Calculated properties

* monoclinic In$_{2}$PdSc (C2/m, #12), (110) slab, 6.7 Å thick layer: HSE06 computed energy gap 0.00 eV
* monoclinic BaCa$_{3}$La$_{2}$N$_{4}$ (Pm, #6): r2SCAN+D3(BJ) average distance between Ca and its 3 nearest neighbours 2.461 Å, average distance between Ba and its 3 nearest neighbours 2.676 Å
* Ca2Ag3AlSn4 (C222): r2SCAN+SOC density of electronic states g(E) within roughly 0.4 eV on either side of the Fermi level 0.208 states/eV per atom
* tetragonal AgAl (P4/mmm, #123): r2SCAN mean atomic volume 16.6 A^3/atom; vs experiment: AgAl (R-3m): volume = 17.18 Å³/atom (diffraction)
* güggenite (Cu$_{2}$MgO$_{3}$), N dopant on an O site (5-fold site), 8.33% N-doped: PBEsol density of electronic states g(E) within roughly 0.4 eV on either side of the Fermi level 0.336 states/eV per atom
* monoclinic Cl$_{2}$Co$_{2}$O$_{3}$Te (P2$_{1}$/m, #11), two-dimensional structure, number of layers: 2: rVV10 ionization energy 6.41 eV
* monoclinic GeMg$_{2}$N$_{4}$Sn (Pc, #7), neutral vacancy on the Sn sublattice, 32-site supercell: HSE06@PBE (remark: doubtful) computed maximum bandgap in the neighbourhood of the Fermi energy 1.423 eV
* rhombohedral AlAs$_{4}$GaIn$_{2}$ (R3m, #160): LDA computed E$_{LUMO}$ − E$_{HOMO}$ 0.000 eV
* monoclinic Br$_{3}$ClOs (Cc, #9): HSE06 computed maximum bandgap in the neighbourhood of the Fermi energy 0.932 eV, computed E$_{LUMO}$ − E$_{HOMO}$ 0.932 eV, highest spin magnetic moment among all atomic sites 1.263 μB
* tetragonal CrN$_{5}$Ti$_{2}$Zr$_{2}$ (I4/mmm, #139), (110) slab, 6.6 Å thick layer: r2SCAN+rVV10 (remark: doubtful: it includes the strain energy of another functional's geometry) surface energy γ 1.60 J/m²
* orthorhombic Mo$_{6}$NbTaTi (Fmm2, #42), (100) slab, 9.1 Å thick layer: HSE06 (remark: doubtful) density of electronic states g(E) within roughly 0.2 eV on either side of the Fermi level 0.670 states/eV per atom
* orthorhombic AgBiK$_{2}$ (Cmcm, #63), Sb dopant on a Bi site, substitution level 1/8: r2SCAN lattice constant a 10.61 Å, cell parameter along the b axis 8.474 Å, c-axis lattice parameter 6.348 Å, average distance from the impurity site to the 2 nearest atoms 2.706 Å, volume change per atom -0.555 %
* ZrAl8B18 (C2/c), middle pair: HSE06 (remark: doubtful: it includes the strain energy of another functional's geometry) pair interaction energy (negative = attractive) 0.236 eV
* rhombohedral Ca$_{2}$Ga$_{2}$LaZn$_{2}$ (R$\bar{3}$m, #166): r2SCAN+D3(BJ) (remark: doubtful: it includes the strain energy of another functional's geometry) ΔE$_{f}$ -0.47 eV/atom
* tetragonal Ga$_{3}$V$_{5}$ (I$\bar{4}$m2, #119), neutral vacancy on the Ga sublattice (next to 2 Ga and 10 V), 32-site supercell: r2SCAN mean outward displacement of first-shell atoms from the defect site -0.040 Å, displacement d$_{max}$ of the most displaced host atom 0.103 Å
* orthorhombic PtZn$_{3}$ (Pmmn, #59), Pd dopant on a Pt site, substitution level 1/8: r2SCAN+rVV10 density of electronic states g(E) within roughly 0.4 eV on either side of the Fermi level 0.258 states/eV per atom
* Ba5Bi3O (Fmmm): r2SCAN lattice constant a 13.23 Å, cell parameter along the b axis 13.23 Å, c-axis lattice parameter 16.12 Å
* Rb2NaP (P63/mmc), neutral Rb vacancy, 32-atom cell, from the pure elements: PBEsol ΔE$_{f}$ 0.88 eV
* 3R delafossite CuO$_{2}$Y, Rh dopant on a Cu site, 14.3% Rh-doped: DD-RSH-CAM (remark: doubtful: differences from other cells or methods may come from unequal k-meshes, smearings or other settings) highest spin magnetic moment among all atomic sites 1.508 μB
* monoclinic Cl$_{2}$I$_{2}$Zr (P2/c, #13), neutral vacancy on the I sublattice, 30-site supercell: r2SCAN+D3(BJ)-ATM total magnetic moment per cell 1 μB, highest spin magnetic moment among all atomic sites 0.335 μB
* YWN3 (Ama2), (010) surface, 21.7 Å film: PET-OMat-S+D3(BJ) (machine-learned potential) surface energy γ 1.29 J/m²
* monoclinic Mn$_{2}$S$_{6}$Sn (C2/m, #12), two-dimensional structure, layer number N = 1: r2SCAN+rVV10 highest spin magnetic moment among all atomic sites 3.151 μB
* monoclinic ordered CdS$_{0.6}$Te$_{0.4}$ (Cm, #8), As dopant on a S site (site 2 of 3), substitution level 1/9: WC computed E$_{LUMO}$ − E$_{HOMO}$ 0.000 eV
* Sc2IrAl (P4/mmm), (110) surface, 4.7 Å film: r2SCAN+rVV10 (remark: doubtful: it includes the strain energy of another functional's geometry) surface energy γ 1.69 J/m²
* orthorhombic ordered Mg$_{0.75}$Zn$_{0.25}$Ga (Immm, #71), (100) slab, 7.5 Å thick layer: PBEsol surface energy γ 0.70 J/m²
* TiNbCo5Al (P4/mmm): r2SCAN density of electronic states g(E) within roughly 0.4 eV on either side of the Fermi level 0.440 states/eV per atom, spin polarization near the Fermi level -10.70 %, highest spin magnetic moment among all atomic sites 1.276 μB
* tetragonal Ba$_{2}$O$_{6}$SnTi (P4/mmm, #123): r2SCAN bulk elastic modulus 169 GPa
* Ta6GaSb (Pm-3), neutral Ta vacancy, 32-atom cell, from the pure elements: PET-OMAD-S (machine-learned potential) ΔE$_{f}$ 2.29 eV
* tetragonal ordered Mg$_{0.2}$Zn$_{0.8}$Sc (P4/mmm, #123), Zr dopant on a Sc site (site 3 of 3), substitution level 1/20: PBEsol substitution energy 0.30 eV
* Ba4Mg3Ag (P4/mmm), (110) surface, 5.9 Å film: HISS (remark: doubtful: it includes the strain energy of another functional's geometry) surface energy γ 0.39 J/m²
* tetragonal Co$_{2}$Si$_{2}$Y (I4/mmm, #139), (100) slab, 7.7 Å thick layer: HISS workfunction 4.18 eV
* trigonal AuCoIn$_{3}$ (P3m1, #156), Sn dopant on an In site (9-fold site), substitution level 1/18: r2SCAN substitution energy 0.25 eV